Calculated properties

Compound & Symmetry & System & Theory & Remark & Result & experimental value \\
\hline
CuPt-ordered GaAlAs$_{2}$ & - & - & PBE & - & a 4.068 Å; unit-cell edge length c 19.92 Å; crystallographic density D$_{x}$ 4.303 g/cm3; average nearest-neighbor distance 2.487 Å; minimum interatomic distance 2.484 Å & - \\
rhenium molybdenum oxide Re$_{2}$MoO$_{9}$ & Cmmm & N$_\text{O}$ center (site 3 of 4), substitution level 1/18 & PBE & - & a 7.375 Å; cell parameter along the b axis 12.89 Å; unit-cell edge length c 3.798 Å; mean dopant-site bond length (CN = 2) 1.861 Å; atomic volume change ΔΩ/Ω$_{0}$ 0.573 % & - \\
BiSbSe2I2 & P21/m & - & PBE+D3(BJ) & - & a 8.626 Å; cell parameter along the b axis 4.157 Å; unit-cell edge length c 10.50 Å; crystallographic density D$_{x}$ 6.551 g/cm3; average nearest-neighbor distance 2.866 Å; conventional unit cell angle β 90.12 degrees & - \\
HgZnSSe & P3m1 & P substituting for Se (site 2 of 3), 1 in 9 & PBEsol & - & a 4.018 Å; unit-cell edge length c 20.25 Å; mean dopant-site bond length (CN = 4) 2.309 Å; atomic volume change ΔΩ/Ω$_{0}$ -1.029 % & - \\
cubic perovskite rubidium trifluoromanganate & - & Cr$_\text{Mn}$ center, substitution level 1/8 & PBEsol & - & a 4.223 Å; mean dopant-site bond length (CN = 6) 2.085 Å; atomic volume change ΔΩ/Ω$_{0}$ -0.119 % & - \\
bcc elemental iron & - & Cr$_\text{Fe}$ center, substitution level 1/32 & PBE & doubtful & a 2.836 Å; mean dopant-site bond length (CN = 8) 2.453 Å; atomic volume change ΔΩ/Ω$_{0}$ 0.649 % & - \\
tantalum niobium carbide TaNbC$_{2}$ & C2/m & - & r2SCAN & - & a 10.49 Å; cell parameter along the b axis 3.161 Å; unit-cell edge length c 5.482 Å; conventional unit cell angle β 100.1 degrees & - \\
NaFeO2 & C2/m & Pb substituting for Na, 1 in 8 & PBEsol & - & a 5.351 Å; cell parameter along the b axis 3.010 Å; unit-cell edge length c 5.669 Å; mean dopant-site bond length (CN = 6) 2.426 Å; atomic volume change ΔΩ/Ω$_{0}$ 3.048 % & - \\
copper scandium gallium oxide Cu$_{2}$ScGaO$_{4}$ & P-3m1 & - & PBE & - & a 3.139 Å; unit-cell edge length c 11.53 Å & - \\
molybdenum vanadium sulfide MoVS$_{4}$ & P-6m2 & Bi$_\text{Mo}$ center, substitution level 1/4 & PBE+D3(BJ) & - & a 3.252 Å; unit-cell edge length c 11.62 Å; mean dopant-site bond length (CN = 6) 2.627 Å; atomic volume change ΔΩ/Ω$_{0}$ 5.199 % & - \\
In3NAs2 & P3m1 & - & LDA & - & a 3.990 Å; unit-cell edge length c 10.00 Å; crystallographic density D$_{x}$ 6.122 g/cm3; average nearest-neighbor distance 2.377 Å; minimum interatomic distance 2.140 Å & - \\
beta-zirconium(II) iodide & - & - & r²SCAN+rVV10 & - & a 3.753 Å; cell parameter along the b axis 6.872 Å; unit-cell edge length c 15.04 Å; crystallographic density D$_{x}$ 5.909 g/cm3; average nearest-neighbor distance 2.936 Å; average layer-to-layer distance 7.519 Å & a = 3.744, b = 6.831, c = 14.886 Å (diffraction, on the paper's own axes) \\
KNaH2Se2 & Pm & - & r2SCAN & - & a 4.300 Å; cell parameter along the b axis 4.971 Å; unit-cell edge length c 6.551 Å; crystallographic density D$_{x}$ 2.683 g/cm3; average nearest-neighbor distance 1.944 Å; mean shortest distance from Se to any other atom 1.470 Å & - \\
Ta$_{2}$O$_{5}$ (ditantalum pentoxide) & Pmmn & - & PBEsol & - & a 3.848 Å; cell parameter along the b axis 13.00 Å; unit-cell edge length c 3.875 Å; crystallographic density D$_{x}$ 7.570 g/cm3; average nearest-neighbor distance 1.921 Å; minimum interatomic distance 1.891 Å & Ta2O5 (phase not stated): density 8.2 g/cm³ (printed as specific gravity) \\
cotunnite-type calcium dihydride & - & - & PBEsol & - & a 5.812 Å; cell parameter along the b axis 3.534 Å; unit-cell edge length c 6.688 Å & a = 5.97, b = 3.602, c = 6.834 Å (150 K, diffraction, on the paper's own axes) \\
silver gallium aluminum sulfide Ag$_{2}$GaAlS$_{4}$ & I-4 & Co$_\text{Ga}$ center, substitution level 1/5 & PBEsol & - & a 5.624 Å; unit-cell edge length c 10.45 Å; mean dopant-site bond length (CN = 4) 2.209 Å; atomic volume change ΔΩ/Ω$_{0}$ -0.787 % & - \\
Ca2AuN & P21/m & - & PBEsol & - & a 3.500 Å; cell parameter along the b axis 4.870 Å; unit-cell edge length c 9.142 Å & - \\
YPtSb & F-43m & Hf substituting for Y, 1 in 8 & PBE & - & a 6.602 Å; mean dopant-site bond length (CN = 4) 2.691 Å; atomic volume change ΔΩ/Ω$_{0}$ -0.708 % & - \\
Sc4In3N7 & C2/m & - & PBE & - & a 5.641 Å; cell parameter along the b axis 3.257 Å; unit-cell edge length c 18.64 Å & - \\
scandium copper indium oxide ScCu$_{3}$In$_{2}$O$_{6}$ & C2/m & - & PBEsol & - & a 5.680 Å; cell parameter along the b axis 9.840 Å; unit-cell edge length c 6.022 Å & - \\
InGaAs2 & P3m1 & Sn substituting for In (site 1 of 2), 1 in 8 & r2SCAN & - & a 4.168 Å; unit-cell edge length c 13.72 Å; mean dopant-site bond length (CN = 4) 2.640 Å; atomic volume change ΔΩ/Ω$_{0}$ 0.783 % & - \\
Sr2SeS & P4/mmm & - & PBE & - & a 4.375 Å; unit-cell edge length c 6.188 Å & - \\
Mg$_{2}$SnGeO$_{6}$ & R3 & - & PBE & - & a 5.181 Å; unit-cell edge length c 14.04 Å & - \\
BiTeCl (bismuth tellurium chloride) & P6$_{3}$mc & at a (0001) biaxial strain of +4.5%, indices referred to the ordered structure's axes & PBE+D3(BJ) & - & a 4.435 Å; unit-cell edge length c 11.64 Å & BiTeCl (hexagonal layered low-pressure phase, P63mc): a = 4.245, c = 12.399 Å (single crystal, single-crystal XRD) \\
Ga3AsSb2 & I-4m2 & - & LDA & - & a 4.188 Å; unit-cell edge length c 17.66 Å; crystallographic density D$_{x}$ 5.656 g/cm3; average nearest-neighbor distance 2.543 Å; minimum interatomic distance 2.489 Å & - \\
KCl (muriate of potash) & - & (110) slab, ~9 Å thick & PBE & - & a 4.492 Å; cell parameter along the b axis 6.352 Å; average nearest-neighbor distance 3.079 Å; z$_{max}$ − z$_{min}$ of the atomic positions 6.684 Å & - \\
titanium tantalum aluminum carbide TiTaAlC & P-3m1 & Si$_\text{Al}$ center, substitution level 1/8 & PBE & - & a 3.079 Å; unit-cell edge length c 13.74 Å; mean dopant-site bond length (CN = 12) 2.949 Å; atomic volume change ΔΩ/Ω$_{0}$ -0.856 % & - \\
PbSiC$_{2}$ & R3m & Bi$_\text{Pb}$ center, ε$_{biaxial}$ = -1%, strain plane (0001) in the ordered-cell basis, Bi doping level 14.3% & PBE & - & a 3.384 Å; unit-cell edge length c 17.27 Å; mean dopant-site bond length (CN = 4) 2.265 Å; atomic volume change ΔΩ/Ω$_{0}$ 1.127 % & - \\
Sn2S2TeSe & P3m1 & - & PBE+D3(BJ) & - & a 3.797 Å; unit-cell edge length c 24.25 Å & - \\
alpha-Ga4GeO8 & C2/m & Pb substituting for Ga (6-fold site), 12.5% Pb & r2SCAN & - & a 12.56 Å; cell parameter along the b axis 3.078 Å; unit-cell edge length c 9.605 Å; mean dopant-site bond length (CN = 6) 2.264 Å; atomic volume change ΔΩ/Ω$_{0}$ 6.294 % & - \\
Pb3ZrTi2O9 & Cmm2 & - & PBEsol & - & a 5.583 Å; cell parameter along the b axis 16.75 Å; unit-cell edge length c 4.248 Å & - \\
D022 tantalum trialuminide & I4/mmm & - & PBEsol & - & a 3.829 Å; unit-cell edge length c 8.502 Å; crystallographic density D$_{x}$ 6.978 g/cm3; average nearest-neighbor distance 2.707 Å; minimum interatomic distance 2.707 Å & a = 5.433 Å (D0_22 type, larger face-centred cell), density 7.02 g/cm³ (298 K) \\